Calculated properties

Q: What does PBEsol give for HfTiN [#65] (ε_[010] = -2.4%, uniaxial)?
A: The volume per atom is 13.3 Å3/atom.

Experiment gives SrPb3 (P4/mmm) a volume of 30.84 Å³/atom (diffraction).
Task: estimate the PBE result for SrPb₃ [#221].
Answer: volume per atom 32.1 Å3/atom

Q: What does RPBE give for CoAuAl₆ [#187]?
A: The volume per atom is 16.4 Å3/atom.

Task: estimate the r2SCAN result for HfNbW₂Si₄ [#25].
Answer: volume per atom 15.8 Å3/atom

Q: What does PBE+D3(BJ) give for InTaS₂Se₂ [#6] ((100)-plane biaxial strain: +0.5%)?
A: The volume per atom is 23.6 Å3/atom.

Q: What does PBEsol give for L10 FePd [P4/mmm] (spins ferromagnetic)?
A: The volume per atom is 13.2 Å3/atom.

When Si2N2O (Cmc21) is measured, the volume is 11.82 Å³/atom (diffraction).
Q: What does PBEsol+D3(BJ) give for sinoite (disilicon dinitride oxide)?
A: The volume per atom is 11.6 Å3/atom.

Q: What does PBE give for Mo₂Co [#225] (at a pressure of 2.5 GPa) (remark: not the ground state)?
A: The volume per atom is 15.5 Å3/atom.